Calculations on trigonal BiMgRbCl6 [P312] with SCAN yield a mean atomic volume of 31.9 Å³ per atom. With SevenNet-0 (machine-learned potential), we obtain for FeB-type manganese monoboride a mean atomic volume of 8.3 Å³ per atom. When MnB (Pnma) is measured, the volume is 8.59 Å³/atom (300 K, diffraction). Calculations on SrBaZr2O6 [P4/mmm] with SevenNet-l3i5 (machine-learned potential) yield a mean atomic volume of 15.1 Å³ per atom. With OFR2, we obtain for rhombohedral Nb2Ti2Ge3 [R-3m] a mean atomic volume of 17.7 Å³ per atom. Calculations on tetragonal Cu6IrNi [P4/mmm] (under biaxial strain of +2% in the (001) plane) with r2SCAN yield a mean atomic volume of 11.8 Å³ per atom. Calculations on trigonal CrLiCs2H6 [P-3m1] (spin-polarized, FM) with r2SCAN yield a mean atomic volume of 17.0 Å³ per atom. With r2SCAN, we obtain for tetragonal Pb3PtBa [I4mm] a mean atomic volume of 30.1 Å³ per atom. Calculations on monoclinic Sn3Pd2Ca2Ge [Cm] with r2SCAN yield a mean atomic volume of 22.3 Å³ per atom.